## ZnGeO3 in No. 38, +2.4% uniaxial strain along [010], other dimensions held
r²SCAN+D3(BJ)-ATM results
total (electronic + ionic) dielectric constant: 6.7

## MgY3C in No. 221
LDA results
minimum optical phonon frequency ω_min at the Γ point (imaginary modes negative): 99.05 cm⁻¹

## MoNi3 in No. 194
MACE-MPA-0 (machine-learned potential) results
mean atomic volume: 12.0 Å3/atom
measured: MoNi3 (Pmmn): volume = 11.90 Å³/atom (diffraction)

## BaSiSe3 in No. 12
r²SCAN-L results
remark: doubtful
hole effective mass mh* harmonically averaged over directions: 1.091 m_e

## InAl3AsSb3 in No. 38
rev-vdW-DF2 results
formation energy from the elements: -0.22 eV/atom

## NbNiCuAl in No. 216
SCAN results
mean atomic volume: 13.4 Å3/atom

## Heusler TiRu2Al
PBEsol results
ρ(300 K): 22.0 μΩ-cm

## LaGaIn2O6 in No. 148
r2SCAN results
mean atomic volume: 14.4 Å3/atom

## Ta3GaB3 in No. 44
PBEsol results
incompressibility: 191 GPa

## GaAl5P5As in No. 8, -2% biaxial strain in the (001) plane
r2SCAN results
mean atomic volume: 20.3 Å3/atom

## ZnPbP2 in No. 122
vdW-DF2 results
remark: without LO-TO splitting
highest Γ-point phonon frequency: 283 cm⁻¹

## TiNb2AlC2 in P3m1
HSE06 results
density of states within about 0.4 eV of the Fermi energy: 0.282 states/eV per atom

## TaVIr2 in I-4m2, on the lattice of TaCoIr2
PET-OMat-S (machine-learned potential) results
remark: without LO-TO splitting
highest Γ-point phonon frequency: 264 cm⁻¹

## LuInN2 in No. 141
PBEsol results
formation energy from the elements: -0.88 eV/atom

## scheelite-type BaWO4 in I41/a, -3% biaxial strain in the (001) plane, other dimensions held
PBEsol results
total (electronic + ionic) dielectric constant: 9.6
measured: unstrained BaWO4 (scheelite, I41/a): static permittivity = 8.1 (ceramic, microwave frequency)

## Y3Zn2CdIn6 in No. 12, -1% uniaxial strain along [010]
PBEsol results
minimum optical phonon frequency ω_min at the Γ point (imaginary modes negative): 44.03 cm⁻¹

## MoCo2 in No. 227
EAM (force field) results
remark: without LO-TO splitting
highest Γ-point phonon frequency: 419 cm⁻¹

## alpha-NiS
MACE-MPA-0 (machine-learned potential) results
minimum optical phonon frequency ω_min at the Γ point (imaginary modes negative): 72.30 cm⁻¹

## L12 TiIr3
MACE-MPA-0 (machine-learned potential) results
minimum optical phonon frequency ω_min at the Γ point (imaginary modes negative): 122.6 cm⁻¹

## Sn3AuN in No. 221
optB86b-vdW results
remark: doubtful
density of states within about 0.2 eV of the Fermi energy: 0.694 states/eV per atom

## Mg2ZnCdSe4 in No. 8, +1% biaxial strain in the (010) plane
PBEsol results
mean atomic volume: 25.9 Å3/atom

## Al2B4N3P3 in C222
TM results
remark: doubtful
hole effective mass mh* harmonically averaged over directions: 0.580 m_e

## RbLi2InBr5Cl in No. 1, at 1 GPa
r²SCAN+rVV10 results
mean atomic volume: 29.3 Å3/atom

## MoNbW2C2 in No. 6
PBEsol results
ρ(300 K): 12.5 μΩ-cm